How well do first-principles methods describe CeNi2Al3 (P6/mmm)?

### Lattice constant c
| source | value | notes |
|---|---|---|
| r2SCAN meta-GGA | 4.022 Å | calculated |
| AM05 | 4.003 Å | calculated |
| DFT-LDA | 3.954 Å | calculated |
| LAK | 4.082 Å | calculated |
| DFT (PBEsol) | 3.998 Å | calculated |
| rev-vdW-DF2 | 4.022 Å | calculated |
| PBE0 | 4.01 Å | calculated |
| RPBE | 4.077 Å | calculated |
| vdW-DF-cx | 4.008 Å | calculated |
| DFT (PBE) | 4.043 Å | calculated |
| r²SCAN+D3 | 4.005 Å | calculated |
| vdW-DF2 | 4.102 Å | calculated |
| HSE06+D3 | 3.956 Å | calculated |
| HSE06 hybrid DFT | 4.01 Å | calculated |
| lab | 4.052 Å | polycrystal, powder X-ray diffraction |

### Band gap
| source | value | notes |
|---|---|---|
| r2SCAN meta-GGA | 0.00 eV | calculated |
| LDA+SOC | 0.00 eV | calculated |
| HSE06 hybrid DFT | 0.00 eV | calculated |
| DFT (PBE) | 0.00 eV | calculated |
| DFT-LDA | 0.00 eV | calculated |
| DFT (PBEsol) | 0.00 eV | calculated |
| lab | 0 eV | metallic, no gap |

### Lattice constant a
| source | value | notes |
|---|---|---|
| PBE0 | 5.343 Å | calculated |
| DFT (PBEsol) | 5.232 Å | calculated |
| PBE+D3 | 5.223 Å | calculated |
| r²SCANh | 5.316 Å | calculated |
| rev-vdW-DF2 | 5.266 Å | calculated |
| optB86b-vdW | 5.263 Å | calculated |
| HSE06 hybrid DFT | 5.347 Å | calculated |
| r²SCAN0 | 5.334 Å | calculated |
| vdW-DF-cx | 5.253 Å | calculated |
| DFT-LDA | 5.187 Å | calculated |
| r2SCAN meta-GGA | 5.253 Å | calculated |
| optB88-vdW | 5.293 Å | calculated |
| r²SCAN+D3 | 5.233 Å | calculated |
| revPBE+D3 | 5.194 Å | calculated |
| lab | 5.28 Å | CaCu5 type superstructure |
| lab | 5.329 Å | polycrystal, powder X-ray diffraction |